We ran PET-OMat-S (machine-learned potential) on AlSb [F-43m, no. 216] and found that its cell volume per atom is 30.2 Å³/atom. In the lab, it shows a volume of 28.86 Å³/atom (diffraction).

When Cd2Mn2SeTe3 [P3m1, no. 156] is calculated with PET-OMat-S (machine-learned potential) (remark: not the ground state), the cell volume per atom is 32.4 Å³/atom.

We ran SevenNet-0 (machine-learned potential) on zinc-blende CdSe (uniaxial strain ε = -3% along [111]) and found that its cell volume per atom is 29.6 Å³/atom. In experiments on unstrained CdSe (P63mc), the volume is 28.05 Å³/atom (diffraction).

When BaAl2Se2Te2 [Cccm] (-1% uniaxial strain along [100]) is calculated with DFT-r2SCAN, the cell volume per atom is 32.9 Å³/atom.

When Bi2Mg2Sr [P-3m1, no. 164] is calculated with DFT (LDA), the cell volume per atom is 30.6 Å³/atom.

We ran PET-OMAD-S+D3(BJ) (machine-learned potential) on ScVO4 [P2/c] and found that its cell volume per atom is 9.8 Å³/atom. Experimentally, ScVO4 (I41/amd) has a volume of 11.79 Å³/atom (296 K, diffraction).

When φ-AgIn2 (-1.5% (110) biaxial strain) is calculated with DFT-r2SCAN, the cell volume per atom is 22.3 Å³/atom. As measured, unstrained AgIn2 (I4/mcm) has a volume of 22.17 Å³/atom (diffraction).

When rock-salt AlN (+1.2% (001) biaxial strain) is calculated with WC, the cell volume per atom is 8.5 Å³/atom. Experiment gives unstrained AlN (P63mc) a volume of 10.43 Å³/atom (diffraction).

When Ag2CaIn [Fm-3m, no. 225] (under 4.5 GPa) is calculated with rSCAN, the cell volume per atom is 20.2 Å³/atom.

We ran rev-vdW-DF2 on W2Al [I4/mmm] and found that its cell volume per atom is 15.7 Å³/atom.

When Se2Zr [R-3m, no. 166] is calculated with optB86b-vdW, the cell volume per atom is 26.0 Å³/atom.

When AgInLaSr [P4mm, no. 99] is calculated with DFT-HSE06, the cell volume per atom is 31.0 Å³/atom.